First-principles data

trigonal Pt2AuCuAl12 (P3m1, no. 156) (at 20 GPa) was studied in rSCAN, where its DOS near E_F (about ±0.4 eV) equals 0.298 states/eV per atom.
monoclinic Li2In2SeS3 (C2, no. 5) was studied in AM05 (remark: doubtful: it includes the strain energy of another functional's geometry), where its formation enthalpy equals -0.88 eV per atom.
Experimentally, CsCl (Pm-3m) has an electronic permittivity of 2.67. Within DFT-PBEsol, rocksalt CsCl is found to have an average ε_∞ of 2.505.
Within DFT-PBE, Ti3VO8 (Cm) is found to have a volume of 11.6 Å3/atom.
Experiment gives Co (Im-3m) an ordered moment of 1.7 μB (film, for Co). cubic Co (Im-3m, no. 229) was studied in WC, where its DOS near E_F (about ±0.2 eV) equals 1.413 states/eV per atom, its average v_F equals 3.297 10⁵ m/s, its spin polarisation near the Fermi level equals -79.94 % and its maximum local spin moment equals 1.732 Bohr magnetons.
rhombohedral Pt3Cu3Al2 (R-3m, no. 166) was studied in DFT-PBE, where its DOS near E_F (about ±0.2 eV) equals 0.298 states/eV per atom.
Within DFT-r2SCAN, orthorhombic Ca2CoO3F (Cmme, no. 67) is found to have a net magnetic moment μ of 0.00 μB/atom.
rhombohedral CdCl2 (R-3m, no. 166) ((0001)-plane biaxial strain: +1%) was studied in PBE+D3(BJ) (remark: doubtful), where its hole effective mass (harmonic mean over directions) equals 1.370 mₑ.
monoclinic TaNbO5 (Pm, no. 6) was studied in PBE0, where its calculated smallest direct gap equals 4.361 eV.
Within PW91, trigonal LiCaAlF6 (P312, no. 149) is found to have a formation enthalpy of -3.73 eV per atom.
Within GW (G0W0@PBEsol), SnSi3 (R3m) is found to have a calculated VBM–CBM gap of 0.62 eV.
Within DFT-PBEsol, cubic LiCaCuAl (F-43m, no. 216) (keeping the LiCaAgAl lattice) is found to have a DOS near E_F (about ±0.2 eV) of 0.616 states/eV per atom and an average v_F of 4.252 10⁵ m/s.
hexagonal YIr5 (P6/mmm, no. 191) was studied in MACE-MPA-0 (machine-learned potential), where its G_H equals 84.23 GPa, its Young's modulus (Voigt–Reuss–Hill average) equals 226.1 GPa, its C11 equals 329.0 GPa, its C12 equals 193.6 GPa, its C13 equals 164.9 GPa and its C33 equals 460.8 GPa.
As measured, unstrained CuSe2O5 (monoclinic, C2/c) has an ordered moment of 0.52 μB (single crystal, for Cu, 6 K, single-crystal neutron diffraction). monoclinic CuSe2O5 (C2/c, no. 15) ((010)-plane biaxial strain: -1.5%) was studied in rev-vdW-DF2 (remark: not the ground state), where its maximum local spin moment equals 0.567 Bohr magnetons, its energy relative to the unstrained structure equals 1.233 meV per atom and its average in-plane normal stress (+ tensile, − compressive) equals -0.780 GPa.
Within DFT-PBEsol, Mg2SSe (R3m) is found to have a calculated VBM–CBM gap of 2.65 eV.
Within DFT (LDA), rhombohedral ordered Cd0.5Hg0.5Te (R3m, no. 160) is found to have a volume of 32.9 Å3/atom.
MnFePtNi (Pmm2) (-1% biaxial strain in the (001) plane) was studied in DFT-PBE, where its maximum first-shell bond length around manganese equals 2.842 Å and its strain along the (001) plane normal equals 0.944 %.
Experiment gives unstrained Ti (P63/mmc) a volume of 17.66 Å³/atom (diffraction). α-Ti (P63/mmc) (+1.6% biaxial strain in the (0001) plane) was studied in PET-MAD-S 1.6 (machine-learned potential), where its volume equals 17.8 Å3/atom.
Within DFT (LDA), hexagonal DyY (P-6m2, no. 187) (under uniaxial strain of +2.4% in the [0001] direction) is found to have a volume of 29.2 Å3/atom.
An isolated sheet of ordered Sn0.5Ge0.5Se2 was studied in DFT-PBEsol, where its ionization potential (IP) equals 5.73 eV.
Within MACE-MPA-0 (machine-learned potential), cubic HgSO4 (F-43m, no. 216) (remark: without LO-TO splitting) is found to have a maximum zone-center phonon frequency (no LO-TO splitting) of 1044 cm-1.
rhombohedral GaAl6As6Sb (R3m, no. 160) was studied in PET-OMat-S+D3(BJ) (machine-learned potential), where its formation enthalpy equals -0.33 eV per atom.
monoclinic Ga2Al2GeO8 (C2/m, no. 12) (keeping the Ga2Al2SiO8 lattice) was studied in DFT-r2SCAN (remark: without LO-TO splitting), where its maximum zone-center phonon frequency (no LO-TO splitting) equals 935 cm-1.
When CdS (P63mc) at ambient pressure is measured, the static permittivity is 9.5 (298 K). Within DFT-PBEsol, zincblende CdS (at 6 GPa) (remark: doubtful) is found to have a static relative permittivity of 8.9.